{"formula": "RbAgO", "sg": "I4/mmm, No. 139", "case": "-1.5% equibiaxial strain in (100)", "xc": "DFT (PBEsol)", "electron effective mass m* [m0]": 0.48}
{"formula": "Sc3InN4", "sg": "Cmmm, No. 65", "case": "-2.4% equibiaxial strain in (001)", "xc": "DFT-LDA", "atomic volume [Å³ per atom]": 11}
{"formula": "TiTaTe4", "sg": "P-3m1, No. 164", "xc": "DFT-LDA", "atomic volume [Å³ per atom]": 25}
{"formula": "Ge2SSe", "sg": "Pmn21", "xc": "DFT (PBEsol)", "remark": "doubtful: it includes the strain energy of another functional's geometry", "formation energy per atom [eV/atom]": -0.3}
{"formula": "TaNbO5", "sg": "Pm, No. 6", "case": "+2.4% (001) biaxial strain, out-of-plane dimension fixed", "xc": "HSE06 hybrid DFT", "calculated Eg^dir [eV]": 3.222}
{"formula": "rutile tin dioxide", "case": "uniaxial strain ∥ [001]: +1.5%", "xc": "DFT-LDA", "calculated Eg^dir [eV]": 1.203, "experimental value": "unstrained SnO2 (P42/mnm): band gap = 3.6 eV (bulk)"}
{"formula": "WSiC2", "sg": "P-4m2, No. 115", "xc": "MACE-MPA-0 (machine-learned potential)", "atomic volume [Å³ per atom]": 12}
{"formula": "Na2ThF6", "sg": "P-62m, No. 189", "xc": "r2SCAN meta-GGA", "formation energy per atom [eV/atom]": -3.8}
{"formula": "Ta3Ni2Si", "sg": "Fd-3m", "xc": "MACE-MPA-0 (machine-learned potential)", "atomic volume [Å³ per atom]": 15}
{"formula": "ScAlO3 (scandium aluminate)", "sg": "R3c, No. 161", "xc": "PW91", "remark": "doubtful: it includes the strain energy of another functional's geometry", "formation energy per atom [eV/atom]": -3.3}
{"formula": "SnCoPF", "sg": "P4/mmm, No. 123", "xc": "DFT (PBE)", "net magnetization [μ_B/atom]": 0.5}
{"formula": "MgZnO2", "sg": "P3m1, No. 156", "case": "+2% (10-10) biaxial strain, out-of-plane dimension fixed", "xc": "HSE06@PBE", "calculated Eg^dir [eV]": 3.277, "experimental value": "MgZnO2 (alloy, P63mc): band gap = 4.5 eV (film)"}
{"formula": "beta-silicon nitride", "case": "P = 5 GPa", "xc": "r2SCAN meta-GGA", "remark": "without LO-TO splitting", "highest optical phonon frequency at Γ [cm-1]": 1092, "experimental value": "Si3N4 (P63/m) at ambient pressure: highest zone-centre phonon = 1047 cm⁻¹ (Raman)"}
{"formula": "Hf2RuN3", "sg": "I4/mmm, No. 139", "xc": "RPBE", "calculated energy gap [eV]": 0.0}
{"formula": "LiInTe2", "sg": "R-3m", "xc": "DFT (PBEsol)", "cell length a [angstrom]": 4.179, "lattice constant c [angstrom]": 20.82, "calculated density [g/cm³]": 5.962, "mean NN distance [angstrom]": 2.971, "experimental value": "LiInTe2 (tetragonal, I-42d): density = 4.87 g/cm³"}
{"formula": "ZrTi7N4", "sg": "Amm2, No. 38", "case": "uniaxial strain ∥ [001]: -3%", "xc": "DFT (PBE)", "longest Ti bond length in the first coordination shell [angstrom]": 2.127, "mean transverse strain ε_trans [%]": 0.639}
{"formula": "W3MoS2Se6", "sg": "P3m1", "case": "-2% uniaxial strain along [1-100]", "xc": "HSE06@PBE", "calculated Eg^dir [eV]": 1.793}
{"formula": "In2GaAlSb4", "sg": "P3m1, No. 156", "case": "-2.4% equibiaxial strain in (0001)", "xc": "DFT (PBEsol)", "lattice strain perpendicular to the (0001) planes [%]": 1.292}
{"formula": "InGa2Sb3", "sg": "C222", "xc": "PET-OMat-S+D3(BJ) (machine-learned potential)", "bulk modulus B [GPa]": 46}
{"formula": "PdNi2", "sg": "P63/mmc, No. 194", "xc": "MEAM (force field)", "bulk modulus B [GPa]": 175}
{"formula": "CoPd", "sg": "R-3m", "case": "at 4.5 GPa", "xc": "DFT-LDA", "density of states N(E) averaged over approximately EF ± 0.2 eV [states/eV per atom]": 1.066, "mean carrier speed at the Fermi energy [10⁵ m/s]": 3.643, "DOS spin polarization near EF [%]": -72.94, "largest local spin magnetic moment μ_spin [Bohr magnetons]": 1.902, "experimental value": "CoPd (alloy, Fm-3m) at ambient pressure: ordered moment = 2 μB (for Co, neutron diffuse scattering)"}
{"formula": "In5PAs4", "sg": "I-4, No. 82", "case": "uniaxial strain ∥ [100]: -3%", "xc": "PBE+D3(BJ)", "atomic volume [Å³ per atom]": 28}
{"formula": "MoCrS6", "sg": "Fm-3m, No. 225", "xc": "DFT-LDA", "remark": "doubtful: it includes the strain energy of another functional's geometry", "formation energy per atom [eV/atom]": -0.1}
{"formula": "Li8SnO6 (octalithium stannate)", "sg": "R-3, No. 148", "xc": "HSE06@PBE", "calculated Eg^dir [eV]": 5.821}